compound & symmetry & case & experiment & theory & remark & result \\
\hline
monoclinic MgGeO3 & P21/m & +3.6% biaxial strain in the (001) plane & unstrained MgGeO3 (R-3): highest zone-centre phonon 722 cm⁻¹ (powder, Raman and infrared spectroscopy) & HSE06+D3 & without LO-TO splitting & highest zone-center phonon 837 cm⁻¹ \\
tetragonal Ti5TaSb2 & P-4m2 & - & - & mBEEF & - & formation energy -0.40 eV per atom \\
hexagonal Co3Si & P63/mmc & - & - & HISS & - & lowest optical phonon at the zone centre (negative if imaginary) -68.06 cm⁻¹ \\
rhombohedral Al2PSb & R3m & - & - & HSE & - & calculated smallest direct gap 1.236 eV \\